DFT results

ReMoP$_2$As$_2$ in P1, triclinic was studied in MACE-MPA-0 (machine-learned potential), where its atomic volume equals 15.5 Å³ per atom. Within PBEsol, Cd substituting for Al in AlB2 in P6/mmm (1 in 8) is found to have a DOS near E$_F$ (about ±0.4 eV) of 0.140 states/eV per atom. Within PBE+D3, Se at the Sb position (site 1 of 3) in BiSbTe$_2$ in P3m1, trigonal (1 out of 9) (remark: doubtful) is found to have a substitution energy of -0.04 eV. A sheet of W3S4Se2 in Cm (1 layer) was studied in PBE+D3(BJ), where its mean nearest-neighbor separation equals 2.436 Å, its vertical distance between the top and bottom atoms equals 3.308 Å and its lattice parameter along the a axis equals 5.538 Å. Within PBEsol, Y2TeO6 in R-3 is found to have an atomic volume of 17.0 Å³ per atom. When Y2TeO6 (P212121) is measured, the volume is 13.08 Å³/atom (293 K, diffraction). Within PBEsol, a (100)-oriented VPtNi surface in Imm2, orthorhombic (5.3 Å thick film) is found to have a DOS near E$_F$ (about ±0.2 eV) of 1.599 states/eV per atom. Within PBE, ordered Ga$_{0.75}$Al$_{0.25}$P$_{0.75}$As$_{0.25}$ in Amm2, orthorhombic is found to have a lattice parameter along the a axis of 3.937 Å, a b lattice parameter of 7.868 Å and a c-axis length of 11.12 Å. Within r2SCAN+rVV10, an ultrathin sheet of ordered W$_{0.5}$Mo$_{0.5}$Se$_2$ in Pmma, orthorhombic (2 monolayers) is found to have a cleavage energy of 0.38 J/m². Within PET-OMat-S (machine-learned potential), a neutral N monovacancy in Ga$_2$NAs in P3m1, trigonal (36-atom simulation cell, with respect to the elemental phases) (remark: doubtful: a label or description may not fit the structure that was computed) is found to have an energy of formation of 0.55 eV. a (11$\bar{2}$0)-oriented Si$_2$CGe surface in P3m1, trigonal (7.0 Å thick film) was studied in RPBE, where its electron affinity χ equals 4.19 eV. AlBN$_2$ in P$\bar{4}$m2, tetragonal was studied in PBEsol, where its low-frequency dielectric constant equals 10.3. A neutral S-on-Se antisite in Pt$_3$SeS$_5$ in P3m1, trigonal (supercell size: 36 atoms) was studied in optB88-vdW, where its DOS near E$_F$ (about ±0.4 eV) equals 0.137 states/eV per atom.